DFT results

* SnBaK₂I₆ (R3, No. 146), at 4 GPa: r²SCAN (remark: doubtful) mean electron effective mass 2.67 electron masses
* W₂Ba₄SO₇ (C2/m, No. 12): r²SCAN density of states within about 0.4 eV of the Fermi level 0.319 states/eV per atom
* PtNi2Ga (I-4m2), at 5 GPa: r²SCAN volume 12.2 Å³ per atom
* Ni₄Ti₃ (I4/mmm, No. 139), on the lattice of Ti3Pd4: PET-OMat-S (machine-learned potential) shear modulus (Hill average) 34.18 GPa, Young's modulus (Hill average) 83.66 GPa, elastic constant C11 87.89 GPa, elastic constant C12 39.24 GPa, elastic constant C13 29.83 GPa, elastic constant C33 82.21 GPa
* AmO2 (Fm-3m): PBEsol+SOC (remark: doubtful) density of states within about 0.2 eV of the Fermi level 1.061 states/eV per atom
* Na₂CsP (Pmmn, No. 59): GGA-PBEsol mean electron effective mass 0.12 electron masses
* AlGaInTe₄ (I-4, No. 82): HSEsol theoretical band gap 0.00 eV
* C₄H₁₂F₄O₂Se₂Sn₂ (P-1, No. 2): B1WC theoretical smallest direct gap 5.073 eV
* ordered LuTa₀.₅Nb₀.₅O₄ (P2, No. 3): GGA-PBEsol formation energy -3.28 eV per atom
* BaCeMn2O6 (P4/mmm): PBEsol+U volume 11.5 Å³ per atom
* Mg2PbCl6 (P-31m), +1.5% biaxial strain in the (0001) plane: r²SCAN volume 25.4 Å³ per atom
* uranium diarsenide (P4/nmm, No. 129): r²SCAN (remark: doubtful) volume 22.0 Å³ per atom [experimental value: volume = 21.15 Å³/atom (diffraction)]
* TaNO (C2/m): HLE17 theoretical band gap 2.24 eV [experimental value: optical gap = 2.15 eV (roughly, at an unstated temperature)]
* CuYSrS₂Se (Cmcm, No. 63): r²SCAN formation energy -1.90 eV per atom
* Cu₂Y₃GdO₈ (Amm2, No. 38): CHGNet 0.3.0 (machine-learned potential) volume 12.7 Å³ per atom
* Al₂Ti₅V (R-3m, No. 166): MACE-MPA-0 (machine-learned potential) shear modulus (Hill average) 41.72 GPa, Young's modulus (Hill average) 112.7 GPa, elastic constant C11 199.8 GPa, elastic constant C12 93.83 GPa, elastic constant C13 78.73 GPa, elastic constant C33 230.6 GPa
* Ru₃SrBa₂O₉ (R-3m, No. 166), at 6 GPa: OFR2 density of states within about 0.4 eV of the Fermi level 0.593 states/eV per atom
* Au3PO4 (I-42m): r²SCAN theoretical band gap 0.00 eV
* ZrHgCu₂S₂Te₂ (C2, No. 5), -2.25% uniaxial strain along [001]: HSE06 theoretical band gap 1.04 eV
* Cu3AuAg2Zn8 (Pm), at 10 GPa: OFR2 (remark: doubtful: the cell's symmetry or starting geometry may have kept it from a lower structure) density of states within about 0.4 eV of the Fermi level 0.219 states/eV per atom
* U₂NBiSe₂ (P-4m2, No. 115): GGA-PBEsol volume 20.7 Å³ per atom
* double perovskite cesium sodium scandium chloride (Fm-3m, No. 225): PET-OMat-S (machine-learned potential) bulk modulus 18 GPa
* Al₄In₂YTb (P4/mmm, No. 123): MACE-MPA-0 (machine-learned potential) lowest optical phonon at the zone centre (negative if imaginary) 80.26 cm⁻¹
* Ru3RhCo6 (P3m1), +3% uniaxial strain along [1-100]: HSEsol (remark: doubtful) density of states within about 0.2 eV of the Fermi level 0.460 states/eV per atom
* MgNi4Ga3 (R-3m), at 2 GPa: r²SCAN change in volume -1.279 %
* carbon (R-3m, No. 166), +0.5% uniaxial strain along [0001]: HSE12s theoretical band gap 0.00 eV [experimental value: unstrained C (diamond, Fd-3m): band gap = 5.4 eV (298 K)]
* Ta2TiNb12 (I4/m): r²SCAN volume 17.9 Å³ per atom
* AlIr₆Li₅ (Immm, No. 71): N12 density of states within about 0.4 eV of the Fermi level 0.885 states/eV per atom
* VMgO₃ (Cmcm, No. 63), +2.4% biaxial strain in the (100) plane, other dimensions held: GGA-PBEsol net magnetic moment 0.20 μB per atom
* Al₈Ni₂Nb (Immm, No. 71), +1.5% biaxial strain in the (100) plane: r²SCAN longest distance from Ni to its first shell of neighbours 2.752 Å, strain normal to the (100) plane -1.191 %
* CrV2ZnN (P4/mmm), on the lattice of CrFe2ZnN: GGA-PBEsol elastic constant C33 468.9 GPa, elastic constant C44 86.91 GPa, largest spin moment on one atom 0.000 μB, Poisson's ratio (Hill average) 0.385, longitudinal speed of sound in a polycrystal 7.788 km/s, transverse speed of sound in a polycrystal 3.368 km/s
* ordered TaNi₆Al₀.₅Ga₀.₅ (I4/mmm, No. 139): r²SCAN (remark: doubtful: it includes the strain energy of another functional's geometry) formation energy -0.38 eV per atom